DFT results

Crystal	Space group	System	Functional	Remark	Volume [Å³ per atom]	measured
rock-salt GeS	Fm-3m	-	TPSS	-	20.0	GeS (Pnma): volume 20.54 Å³/atom (diffraction)
orthorhombic NiSi	Pmmn	at 8 GPa	PBE	-	11.3	NiSi (Pnma) at ambient pressure: volume 12.10 Å³/atom (diffraction)
baddeleyite TiO2	-	-	LDA	-	9.3	volume 8.68 Å³/atom (diffraction)
orthorhombic NiHfSi2	Pmn2_1	ε_biax = +0.75% in the (001) plane	PBEsol	-	13.9	-
B2NAs	P-6m2	-	rVV10	-	14.0	-
MgSnO2	P21/m	+1% uniaxial strain along [010]	revPBE+D3(BJ)	-	15.4	-
Hf8C5	R-3m	-	SevenNet-l3i5 (machine-learned potential)	-	15.5	-
beta-ZnPd	P4/mmm	-	PW91	-	14.3	volume 14.06 Å³/atom (diffraction)
orthorhombic V2ZrMoSi4	Pmm2	-	PET-OMat-S (machine-learned potential)	-	15.0	-
orthorhombic ordered Ge0.5Si0.5O2	P2_12_12	at 4 GPa	PBE	-	8.6	-
tetragonal InPt5P	P4/mmm	-	PET-OMAD-S (machine-learned potential)	-	15.5	-
Y2HgSe4	P3m1	at 1.5 GPa	PBEsol	-	31.8	-
tetragonal ordered Hf0.5Zr0.5O2	P-4m2	ε_biax = -1.6% in the (001) plane	PET-MAD-S 1.6 (machine-learned potential)	-	10.9	-
trigonal VNb3Ta2N6	P3m1	under uniaxial strain of +3% in the [1-100] direction	rSCAN	-	10.6	-
orthorhombic InAlAsBi	Pmm2	ε_biax = -1% in the (100) plane	PET-MAD-S 1.6+D3(BJ) (machine-learned potential)	-	29.2	-
trigonal MoNbS2Se2	P3m1	-	GFN1-xTB (tight binding)	-	17.6	-
GaAs	-	-	CHGNet 0.3.0 (machine-learned potential)	-	23.7	volume 22.59 Å³/atom (diffraction)
tetragonal Fe2Ti2Ba2As4O	I4/mmm	ε_biax = +2.4% in the (001) plane	CHGNet 0.3.0 (machine-learned potential)	-	20.7	unstrained Fe2Ti2Ba2As4O (I4/mmm): volume 20.16 Å³/atom (298 K, diffraction)
tetragonal ordered Ga0.5Al0.5P	P-4m2	-	LDA	-	20.1	-
tetragonal Ti5Te4	I4/m	at 4 GPa	PET-OMat-S (machine-learned potential)	-	20.6	Ti5Te4 (I4/m) at ambient pressure: volume 21.65 Å³/atom (diffraction)
hexagonal WC	-	at 8 GPa	PBE	-	10.3	WC (P-6m2) at ambient pressure: volume 10.38 Å³/atom (diffraction)
orthorhombic Zr2HfGeO8	Amm2	-	SevenNet-0 (machine-learned potential)	-	11.5	-
Au	-	-	revPBE	-	18.7	volume 16.88 Å³/atom (293 K, diffraction)
tetragonal PbNbSr2O6	P4/mmm	at 12 GPa	PBE	doubtful	14.4	-